compound & symmetry & observed & method & result \\
\hline
InPS₄ & I4̄ & band gap = 3.44 eV & HSE06 & computed smallest direct band-gap energy Eg,dir 3.60 eV \\
BiClF2 & Cm & - & vdW-DF-cx & computed smallest direct band-gap energy Eg,dir 4.11 eV \\
Li₂CaTa₂O₇ & I4/mmm & - & HSE06 & computed smallest direct band-gap energy Eg,dir 4.22 eV; density 6.24 g cm⁻³; energy above the lowest-energy combination of other phases 27 meV per atom \\
LaZnSbO & P4/nmm & - & HSE06 & computed smallest direct band-gap energy Eg,dir 0.61 eV; density 6.61 g cm⁻³; energy above the lowest-energy combination of other phases -68 meV per atom \\